DFT results

Compound & Symmetry & System & observed & Functional & Remark & Result \\
\hline
SnNi2 & P6_3/mmc, hexagonal & - & - & PET-OMat-S (machine-learned potential) & - & bulk modulus B0 150 GPa \\
GaIn3PAs3 & R3m, rhombohedral & - & - & DFT-PBE & - & V/N 27.4 A^3/atom \\
GaY2N3 & P3m1, trigonal & - & - & SevenNet-l3i5 (machine-learned potential) & - & formation energy from the elements -1.06 eV per atom \\
MgCdSSe & Pmm2, orthorhombic & - & - & DFT-r2SCAN & - & V/N 25.7 A^3/atom \\
SnPbRb2IBr5 & Pmmm, orthorhombic & - & - & DFT-r2SCAN & - & computed electronic band gap 0.91 eV \\
NiCu & P4/mmm & on the lattice of AuCu & - & DFT-PBE & - & net magnetic moment μ 0.20 μ_B/atom \\
YAlN2 & P3m1 & - & - & revPBE & - & electron effective mass m* 0.24 m_e \\
AlSi2NbO8 & I-4m2, tetragonal & - & - & HSEsol & - & computed electronic band gap 4.75 eV \\
CuCoAl & Pmmm & - & - & DFT-PBE & - & V/N 14.3 A^3/atom \\
WC-type NbN & P-6m2 & -2.4% biaxial strain in the (0001) plane & - & DFT-PBE & - & DOS near EF (about ±0.2 eV) 0.098 states/eV per atom; E(ε) − E(0) 30.51 meV atom⁻¹; half-trace of the in-plane stress tensor (compression negative) -19.14 GPa \\
Fe2Pd & I4/mmm & - & - & MACE-MPA-0 (machine-learned potential) & - & min. optical phonon freq. at Γ (imag. as negative) 124.6 cm^-1 \\
LiNaB2O4 & I-4, tetragonal & pressurized to 4.5 GPa & - & GLLB-SC & - & computed minimum vertical band gap 11.26 eV \\
SnSi9 & I-4m2 & - & - & DFT-PBE & doubtful: it includes the strain energy of another functional's geometry & formation energy from the elements 0.07 eV per atom \\
schuetteite (Hg3SO6) & P3_121, trigonal & biaxially strained by -1.2% in the (0001) plane & unstrained Hg3SO6 (P31): volume = 14.37 Å³/atom (diffraction) & PET-OMat-S+D3(BJ) (machine-learned potential) & - & V/N 14.9 A^3/atom \\
SbCl3 & R-3, rhombohedral & - & - & PBE+D3(BJ) & without LO-TO splitting & top zone-centre optical mode 324 cm^-1 \\
In3Cu3Sb2 & Pmm2 & - & - & PET-OMat-S (machine-learned potential) & without LO-TO splitting & top zone-centre optical mode 212 cm^-1 \\
LaH3 & Fm-3m & - & - & DFT-PBE & - & DOS near EF (about ±0.2 eV) 0.036 states/eV per atom \\
CuHgMnO4 & Cmcm & - & - & PBE+U & - & unit cell dimension a 5.903 Å; unit-cell parameter b 9.434 Å; length of lattice vector c 6.891 Å \\
SnGaAg6 & Pmm2, orthorhombic & biaxially strained by -1.5% in the (001) plane & - & DFT-PBEsol & doubtful & E(ε) − E(0) 3.599 meV atom⁻¹ \\
NiSc & Pm-3m & - & - & DFT-PBEsol & - & Fermi-surface average of vF 6.184 10⁵ m/s \\
La4O3S3 & P2/m, monoclinic & pressurized to 1.5 GPa & - & DFT-PBEsol & - & V/N 20.7 A^3/atom \\
ZnTeMoO6 & - & sheet & - & DFT-PBEsol & doubtful & hole effective mass mh* harmonically averaged over directions 3.917 m_e \\
TiZrO4 & C2/m, monoclinic & biaxially strained by +1.5% in the (010) plane & - & PET-OMat-S (machine-learned potential) & - & V/N 13.9 A^3/atom \\
anatase-type ZrO2 & - & at the lattice parameters of SnO2 & unstrained ZrO2 (phase not stated): band gap = 5.6 eV (nominal reported gap) & DFT-PBE & - & computed electronic band gap 3.75 eV \\